First-principles data

| Compound | Symmetry | observed | Theory | Result |
|---|---|---|---|---|
| γ-Ni3Mo | - | a = 4.228, b = 5.064, c = 4.448 Å (diffraction, on the paper's own axes) | PBEsol | a-axis length 4.180 Å; cell parameter along the b axis 4.966 Å; c 4.406 Å; volumetric mass density 9.879 g/cc; nearest-neighbor distance averaged over all atoms 2.476 Å |
| monoclinic NaCsO2 | No. 15 | - | r2SCAN | volumetric mass density 3.802 g/cc; nearest-neighbor distance averaged over all atoms 2.033 Å; a-axis length 7.219 Å; cell parameter along the b axis 7.080 Å; c 6.843 Å; β (conventional cell) 110.2 degrees |